First-principles data

Q: What does HSE06+D3(BJ) give for Zr3Se2SH3Cl3 (space group Cm, No. 8) (remark: doubtful)?
A: The CBM effective mass is 0.77 m₀.

Task: estimate the DFT (PBEsol) result for Al2C (space group P-3m1, No. 164).
Answer: cell volume per atom 14.1 Å³/atom

Task: estimate the SevenNet-0 (machine-learned potential) result for GeTiO4 (space group Cc, No. 9) (+2% (100) biaxial strain) (remark: without LO-TO splitting).
Answer: maximum zone-center phonon frequency (no LO-TO splitting) 982 1/cm

Task: estimate the PET-OMAD-S+D3(BJ) (machine-learned potential) result for anatase HfO2 (space group I41/amd, No. 141) (-1% [001] uniaxial strain).
Answer: cell volume per atom 13.6 Å³/atom
When unstrained HfO2 (P21/c) is measured, the volume is 11.53 Å³/atom (diffraction).

Q: What does DFT (PBEsol) give for Bi2Se3 (space group P21/m, No. 11)?
A: The cell volume per atom is 30.4 Å³/atom.
As measured, Bi2Se3 (R-3m) has a volume of 28.38 Å³/atom (diffraction).

Task: estimate the r2SCAN+SOC result for Rb2LiIrBr6 (space group P-3m1, No. 164).
Answer: cell volume per atom 30.6 Å³/atom

Task: estimate the DFT-LDA result for Ti4WRu3 (space group P4/mmm, No. 123).
Answer: formation energy -0.57 eV/atom

Task: estimate the PBEsol+D3(BJ) result for AlTe (space group R3m, No. 160).
Answer: calculated VBM–CBM gap 0.43 eV

Q: What does PBEsol+D3 give for Li2Te (space group P4/nmm, No. 129)?
A: The calculated VBM–CBM gap is 1.91 eV.

Q: What does TASK give for Sr2PI (space group P-3m1, No. 164) (fixed Ba2PI cell)?
A: The calculated smallest valence-to-conduction band gap at the same k-point is 2.971 eV.

Q: What does vdW-DF3-opt2 give for Cu3Ge (space group Pm-3m, No. 221)?
A: The formation energy is 0.02 eV/atom.

Task: estimate the PET-OMat-S+D3(BJ) (machine-learned potential) result for Ag4Zr2Se3S3 (space group Cm, No. 8).
Answer: cell volume per atom 21.3 Å³/atom

Q: What does PET-OMat-S (machine-learned potential) give for Cd3Ag (space group Cmmm, No. 65)?
A: The lowest zone-center optical phonon frequency (negative if imaginary) is 59.33 1/cm.

Task: estimate the LAK result for Ba2InSbO6 (space group Fm-3m).
Answer: calculated VBM–CBM gap 1.77 eV

Task: estimate the DFT (PBEsol) result for Ni3Zn3Ga (space group R-3m, No. 166).
Answer: compression modulus 147 GPa

Q: What does r2SCAN meta-GGA give for AgAuCuTaTe4 (space group P222, No. 16) (remark: without LO-TO splitting)?
A: The maximum zone-center phonon frequency (no LO-TO splitting) is 207 1/cm.

Task: estimate the DFT-LDA result for TiNbVW (space group F-43m, No. 216) (under 1.5 GPa).
Answer: cell volume per atom 14.9 Å³/atom

Task: estimate the PET-MAD-S 1.6 (machine-learned potential) result for Ga2AlN3 (space group P3m1, No. 156) (under 20 GPa).
Answer: cell volume per atom 10.1 Å³/atom

Task: estimate the HSE06 hybrid DFT result for Ti2VMoC4 (space group R3m).
Answer: calculated VBM–CBM gap 0.00 eV

Task: estimate the rVV10 result for Pt2SSe3 (space group Cm, No. 8) (under 2 GPa).
Answer: calculated VBM–CBM gap 0.00 eV

Task: estimate the HSE06 hybrid DFT result for AuAlSnS4 (space group I-4, No. 82) (remark: without LO-TO splitting).
Answer: maximum zone-center phonon frequency (no LO-TO splitting) 445 1/cm

Task: estimate the PET-MAD-S 1.6 (machine-learned potential) result for SnGePb6 (space group P3m1, No. 156) (remark: without LO-TO splitting).
Answer: maximum zone-center phonon frequency (no LO-TO splitting) 174 1/cm

Q: What does DFT (PBEsol) give for L21 MnNi2Ga?
A: The lowest zone-center optical phonon frequency (negative if imaginary) is 171.5 1/cm.

Q: What does rMS-RPBEl give for TaRuNiAl (space group F-43m)?
A: The ⟨vF⟩ is 3.314 10⁵ m/s.